Computed values

Crystal; Space group; Functional; Result; lab value
α-Na2B4O7; -; LDA; "lattice parameter a 6.430 Å; lattice constant b 8.505 Å; lattice parameter c 10.274 Å; unit cell angle ∠(b, c) 93.05 °; lattice parameter β 94.89 °; γ 90.36 °"; -
TlAgTe2; I-4m2; PBE; "lattice parameter a 3.569 Å; lattice parameter c 19.020 Å"; a = 3.92, c = 15.22 Å (298 K)
Ni3P; I-4; PBE+U; "lattice parameter a 9.081 Å; lattice parameter c 4.472 Å"; a = 8.954, c = 4.386 Å (tI32)
layered Cs3Sb2I9; -; BEEF-vdW; "lattice parameter a 8.765 Å; lattice parameter c 10.781 Å"; a = 8.407, c = 10.399 Å (layered polymorph, 300 K, powder XRD)
Nb4Ba5O15; #164; r2SCANh; "lattice parameter a 5.797 Å; lattice parameter c 11.797 Å"; a = 5.788, c = 11.778 Å (5H)
MnLiPO4; #62; HSEsol; "lattice parameter a 10.350 Å; lattice constant b 6.044 Å; lattice parameter c 4.692 Å"; a = 10.419, b = 6.088, c = 4.73 Å (150 K, four-circle X-ray diffraction, on the paper's own axes)
monoclinic NdPO4; -; PBE0; "lattice parameter a 6.408 Å; lattice constant b 6.987 Å; lattice parameter c 8.139 Å; lattice parameter β 125.93 °"; b = 6.956 Å (powder X-ray diffraction, on the paper's own axes)
Pd2HfGa; Fm-3m; r2SCAN+rVV10; lattice parameter a 6.352 Å; -
NiLaC2; #38; HSE06+D3; "lattice parameter a 3.896 Å; lattice constant b 4.494 Å; lattice parameter c 6.077 Å"; a = 3.956, b = 4.563, c = 6.204 Å (on the paper's own axes)
Au2Ti; #139; PBE; "lattice parameter a 3.464 Å; lattice parameter c 8.606 Å"; a = 3.419, c = 8.514 Å (C11b)
NiGd; #63; PBE+D3; "lattice parameter a 3.674 Å; lattice constant b 10.138 Å; lattice parameter c 4.207 Å"; a = 3.764, b = 10.329, c = 4.242 Å (diffraction, on the paper's own axes)
tetragonal Na3PS4; P-421c; vdW-DF3-opt2; "lattice parameter a 6.889 Å; lattice parameter c 7.031 Å"; a = 6.956, c = 7.088 Å (tetragonal, powder XRD)